Crystal	Space group	System	Theory	Remark	Result	experiment
Co2AgCu2	R-3m	-	EAM (force field)	-	bulk modulus K 138 GPa	-
GeSn4S7Se3	P3m1, #156	-	hybrid DFT (HSE06)	-	calculated smallest valence-to-conduction band gap at the same k-point 1.309 eV	-
Cs6TeSO8F2	F-43m, #216	(111) in-plane biaxial strain of -3%	hybrid DFT (HSE06)	-	calculated smallest valence-to-conduction band gap at the same k-point 4.225 eV; elastic strain energy 7.028 meV atom⁻¹; half-trace of the in-plane stress tensor (compression negative) -1.419 GPa	-
silicon tetrafluoride (SiF4)	I-43m, #217	-	HSE06+D3	-	bulk modulus K 8 GPa	-
Rb2MnBr4	Fmmm, #69	-1% uniaxial deformation along [001]	DFT (r2SCAN)	-	total magnetic moment per atom 0.00 μB/atom	-
In2HgTe2	P21/m	-	PET-OMAD-S (machine-learned potential)	-	E_f -0.19 eV atom⁻¹	-
C7H7NO3S	P-1, #2	at 4 GPa	rVV10	-	lowest zone-centre optic mode frequency (negative when imaginary) 65.48 cm-1	-
Mg3Pd4Pb2	P-3m1, #164	-	DFT (LDA)	-	DOS within ~0.2 eV of EF 0.310 states/eV per atom	-
Fe6GaIn	P4/mmm, #123	-	DFT (r2SCAN)	-	total magnetic moment per atom 1.88 μB/atom	-
chalcopyrite magnesium silicon phosphide	-	+1% uniaxial deformation along [100]	PBEsol+D3	-	mh* (harmonic average over directions) 0.339 m_e	-
Gd2Ni8AlGe	Immm	-	hybrid DFT (HSE06)	doubtful: it includes the strain energy of another functional's geometry	E_f -0.45 eV atom⁻¹	-
Rh4PdSi2	R-3m	-	DFT (r2SCAN)	-	elastic stiffness coefficient c33 176.0 GPa; elastic stiffness coefficient c44 99.03 GPa; Poisson's ratio (Voigt–Reuss–Hill average) 0.389; polycrystalline P-wave velocity 5.182 km/s; aggregate shear-wave velocity VS 2.206 km/s; θD^el 307.1 K	-
Ni6Al5Ge	Cmmm, #65	-	r2SCAN+rVV10	-	volume 11.7 Å^3/atom	-
HfNiAgAl	F-43m, #216	same cell size and shape as TiNiAgAl	DFT (r2SCAN)	-	total magnetic moment per atom 0.00 μB/atom	-
Ta2Fe3Al	P4/mmm, #123	-	PET-OMat-S (machine-learned potential)	-	E_f -0.29 eV atom⁻¹	-
Zr2WSi2	P4/mbm	+0.8% biaxial strain in the (001) plane	TM	-	DOS within ~0.2 eV of EF 0.318 states/eV per atom; elastic strain energy 2.347 meV atom⁻¹; half-trace of the in-plane stress tensor (compression negative) 2.815 GPa	-
Hf3Co3GeSi2	P-6, #174	-	DFT (LDA)	-	DOS within ~0.2 eV of EF 0.676 states/eV per atom	-
C22H24S4	P-1, #2	-	r2SCAN+D3(BJ)	-	E_f -0.09 eV atom⁻¹	-
SrAl2ZrO6	R32, #155	-	MACE-MPA-0 (machine-learned potential)	without LO-TO splitting	highest-frequency Γ mode without LO–TO splitting 766 cm-1	-
FeAgO4	I-4	-	DFT-PBEsol	-	DOS within ~0.2 eV of EF 0.550 states/eV per atom; spin polarization near the Fermi level 79.92 %; largest single-site spin moment (m_max) 0.705 μB	-
Sr2Sn	Pnma	-	WC	doubtful: the gap is so narrow that the bands may be inverted	conduction-band effective mass 0.15 m_e	-
HgGa4As4Se	R3m, #160	+3.6% strain along the [1-100] axis, no transverse cell relaxation	hybrid DFT (HSE06)	-	mean nearest-neighbor separation 2.480 Å; shortest center-to-vertex distance in the Hg coordination polyhedron 2.568 Å; longest center-to-vertex distance in the Hg coordination polyhedron 2.706 Å	-
MnSnSe4	P2/m, #10	↑↓↑↓ spin order	r2SCAN+rVV10	doubtful	relative total energy (ferromagnetic start = 0) 55.21 meV per Mn atom	-
silver bismuth telluride (AgBiTe2)	R-3m, #166	initial structure: P-3m1	DFT (LDA)	-	volume 27.5 Å^3/atom	AgBiTe2 (P-3m1): volume = 29.89 Å³/atom (diffraction)
rubidium hexafluoroscandate (Rb3ScF6)	Fm-3m, #225	-	DFT-PBEsol	-	E_f -3.26 eV atom⁻¹	-
CsCl-type cobalt monosilicide	-	AFM stacking of FM (001) layers	WC	-	DOS within ~0.4 eV of EF 0.668 states/eV per atom; largest single-site spin moment (m_max) 0.000 μB	-
Na2LuScTe4	P2/m	-	mBEEF	doubtful	conduction-band effective mass 0.65 m_e	-
Ta3NbMo2	I4/mmm, #139	I4/mmm configuration, 56% heteroatomic pairs	TM	-	volume 17.0 Å^3/atom	-
C6H4S4	P21/c, #14	at 3 GPa	mTASK	-	mh* (harmonic average over directions) 1.567 m_e	-
Ta4Mo3	I4/mmm	-	EAM (force field)	-	GH 83.32 GPa; E_Hill 221.1 GPa; elastic stiffness coefficient c11 298.4 GPa; elastic stiffness coefficient c12 169.1 GPa; elastic stiffness coefficient c13 167.6 GPa; elastic stiffness coefficient c33 307.9 GPa	-
LiScBi2O6	R3, #146	-	DFT-PBEsol	without LO-TO splitting	highest-frequency Γ mode without LO–TO splitting 548 cm-1	-
TiMoRuCo3	R3m, #160	-	MACE-MPA-0 (machine-learned potential)	-	E_f -0.09 eV atom⁻¹	-